DFT results

[SCAN] α-Ca: mean atomic volume = 42.5 Å³/atom; vs experimental value: volume = 43.93 Å³/atom (298 K, diffraction)
[PBE+D3(BJ)] ordered WS1.5Se0.5 (P3m1, #156): mean atomic volume = 18.0 Å³/atom
[GGA-PBEsol] CsKAl2F8 (P-4m2), 2 + 2 superlattice: mean atomic volume = 17.5 Å³/atom
[r²SCAN] Hf2TiSnC2O2 (Pm), 2 + 2 superlattice: mean atomic volume = 13.4 Å³/atom
[GGA-PBEsol] LaThZn4 (Pmma, #51), (2+2) SL: mean atomic volume = 20.9 Å³/atom
[MACE-MPA-0 (machine-learned potential)] K4Cl2IBr (P2/m), 1 + 1 superlattice: mean atomic volume = 37.0 Å³/atom
[MACE-MPA-0 (machine-learned potential)] Nb2CN (P-6m2), 3 + 3 superlattice: mean atomic volume = 11.3 Å³/atom
[PET-OMAD-S (machine-learned potential)] ordered Hf0.5Ti0.5O2 (P-4m2, #115): mean atomic volume = 10.3 Å³/atom
[GGA-PBEsol] Fe2Co2PdPtNi2 (Pmmm, #47), (1+1) SL: mean atomic volume = 11.8 Å³/atom
[GGA-PBE] PdPb4 (Ccce, #68): mean atomic volume = 29.1 Å³/atom
[MACE-MPA-0 (machine-learned potential)] Mg2SeSO2 (R3m), 2 + 2 superlattice: mean atomic volume = 15.2 Å³/atom
[r²SCAN] ordered PbHf0.5Ti0.5N2 (Cm, #8), (1+1) SL: mean atomic volume = 16.9 Å³/atom
[PET-MAD-S 1.6 (machine-learned potential)] ZrTiNbN3 (P3m1, #156): mean atomic volume = 10.8 Å³/atom
[SevenNet-0 (machine-learned potential)] FeCoPdPtB4 (Pm), 1 + 1 superlattice (remark: doubtful: it relaxed to a cell whose proportions differ from the given one's by over 8%): mean atomic volume = 9.6 Å³/atom
[SevenNet-l3i5 (machine-learned potential)] La2MnCoGe2 (P-4m2, #115): mean atomic volume = 21.2 Å³/atom
[MACE-MPA-0 (machine-learned potential)] Nb2Re (Fmmm): mean atomic volume = 17.0 Å³/atom
[SevenNet-l3i5 (machine-learned potential)] CsSnClBr2 (Pmmm, #47): mean atomic volume = 38.5 Å³/atom
[GGA-PBEsol] HfN (P6_3/mmc, #194): mean atomic volume = 11.5 Å³/atom; vs experimental value: HfN (Fm-3m): volume = 11.53 Å³/atom (diffraction)
[GGA-PBEsol] vacancy-ordered double perovskite Cs2SnCl6: mean atomic volume = 30.7 Å³/atom; vs experimental value: volume = 30.97 Å³/atom (diffraction)
[GGA-PBE] HfTiMo2CN3 (P3m1, #156), (2+2) SL: mean atomic volume = 10.7 Å³/atom
[r²SCAN] Ir: mean atomic volume = 14.3 Å³/atom; vs experimental value: volume = 14.15 Å³/atom (diffraction)
[DFT-LDA] ordered Mo0.5W0.5Ru2Co (P-6m2, #187), (1+1) SL (remark: doubtful): mean atomic volume = 13.0 Å³/atom
[DFT-LDA] NbWS2Te2 (P3m1, #156): mean atomic volume = 21.0 Å³/atom
[GFN1-xTB (tight binding)] NbMoS4 (P-6m2, #187): mean atomic volume = 17.0 Å³/atom
[MACE-MPA-0 (machine-learned potential)] CrMoNi6 (P2_1/m, #11), (2+2) SL (remark: not the ground state): mean atomic volume = 11.6 Å³/atom
[GGA-PBEsol] NaAgO (P-42m, #111), (2+2) SL: mean atomic volume = 18.8 Å³/atom; vs experimental value: NaAgO (I-4m2): volume = 17.37 Å³/atom (diffraction)
[GGA-PBEsol] ordered Sn0.25Si0.75 (P3m1, #156): mean atomic volume = 23.4 Å³/atom
[SevenNet-l3i5 (machine-learned potential)] Fe4CoNiPt2 (Pmmm, #47), (2+2) SL: mean atomic volume = 12.7 Å³/atom
[GFN1-xTB (tight binding)] NbMoSe4 (P-6m2, #187): mean atomic volume = 18.8 Å³/atom
[PET-OMat-S+D3(BJ) (machine-learned potential)] Al2B2N2AsP (P-6m2), 2 + 2 superlattice: mean atomic volume = 14.3 Å³/atom
[SevenNet-0 (machine-learned potential)] NiPtFe2 (P4/mmm, #123), (3+3) SL: mean atomic volume = 12.6 Å³/atom
[PET-OMat-S (machine-learned potential)] A15 Mo3Ge (Pm-3n, #223): mean atomic volume = 15.2 Å³/atom